Simulation summary

| Compound | Symmetry | System | Theory | Remark | Cell volume per atom [Å³/atom] | experiment |
|---|---|---|---|---|---|---|
| BiFeSrBaO6 | F-43m | +0.5% uniaxial deformation along [110] | DFT (PBEsol) | not the ground state | 13.7 | - |
| CdZnBi4 | F222 | - | PET-OMat-S (machine-learned potential) | - | 33.9 | - |
| NbTa2Ge6 | C222 | - | DFT (PBE) | - | 16.4 | - |
| CrTaSiC | P-3m1 | at 15 GPa | DFT (PBEsol) | - | 11.3 | - |
| Ga2LiNaSe4 | C2221 | +1% uniaxial deformation along [010] | PET-OMAD-S (machine-learned potential) | - | 25.6 | - |
| CsPbCl3 | R3m | - | PET-OMat-S (machine-learned potential) | - | 37.7 | CsPbCl3 (Pm-3m): volume 35.22 Å³/atom (diffraction) |
| Zr2SrBaO6 | Fm-3m | - | optB88-vdW | - | 14.9 | - |
| Al2Te3 | R3 | - | DFT (PBEsol) | - | 31.0 | - |
| InGaAl2O6 | Cm | - | MACE-MPA-0 (machine-learned potential) | - | 11.1 | - |
| SnGe | I212121 | - | DFT (PBEsol) | - | 28.5 | - |
| 27R-SiC | R3m | -1% biaxial strain in the (0001) plane | PET-OMat-S (machine-learned potential) | - | 10.3 | unstrained SiC (27-layer polytype, R3m): volume 10.34 Å³/atom (diffraction) |
| Cu3Pd3Sb2 | R-3m | at 4 GPa | PET-OMAD-S (machine-learned potential) | - | 14.7 | - |
| AuCr2GaO4 | C2/m | -1% biaxial strain in the (001) plane | SevenNet-0 (machine-learned potential) | not the ground state | 11.9 | - |
| AgInO | P-42m | - | DFT (PBE) | - | 21.1 | - |
| Al5Co2 | P63/mmc | (0001) biaxial strain, ε = -3% | r2SCAN meta-GGA | - | 12.9 | unstrained Al5Co2 (P63/mmc): volume 13.67 Å³/atom (diffraction) |
| parkerite-type Bi2Pd3Se2 | - | (100) biaxial strain, ε = +1% | PET-OMat-S (machine-learned potential) | - | 22.7 | - |
| MoTiN2 | P-6m2 | - | DFT (PBEsol) | - | 9.7 | - |
| TiSiC2 | P3m1 | - | r2SCAN meta-GGA | - | 11.7 | - |
| TiZrBa2O6 | P4/mmm | +2% uniaxial deformation along [110] | DFT (PBE) | - | 14.4 | - |
| Hg4SeTe3 | R3m | - | Stillinger-Weber (force field) | - | 32.2 | - |
| L10-ordered GaMn | - | - | DFT (PBEsol) | - | 12.8 | - |
| Al3PAs2 | C2221 | - | DFT (PBE) | - | 22.7 | - |
| Ni4GeSi3 | P21 | (001) biaxial strain, ε = -1.5% | DFT (PBE) | - | 12.6 | - |
| HfSiC2 | R3m | - | DFT (PBE) | - | 13.3 | - |
| Ti8C5 | R-3m | at 8 GPa | GFN1-xTB (tight binding) | - | 11.5 | - |
| MoW3S4Se4 | P3m1 | (0001) biaxial strain, ε = -3% | GFN1-xTB (tight binding) | - | 17.1 | - |
| TiCo6SiGe5 | P6mm | -0.75% uniaxial deformation along [0001] | SevenNet-l3i5 (machine-learned potential) | - | 12.8 | - |
| Ni2Ge2O7 | C2/m | - | PBE+U | - | 11.8 | - |
| Mg2AsCl | R3m | (0001) biaxial strain, ε = -3% | PBE+D3 | - | 25.6 | - |
| Al3B5N8 | Pmm2 | - | rev-vdW-DF2 | - | 10.3 | - |
| Sn3S2Te | I4/mmm | - | MACE-MPA-0 (machine-learned potential) | - | 27.8 | - |
| ZnGeN2 | P21/c | -1% uniaxial strain along [100] | DFT (PBE) | - | 12.3 | unstrained ZnGeN2 (Pna21): volume 11.40 Å³/atom (diffraction) |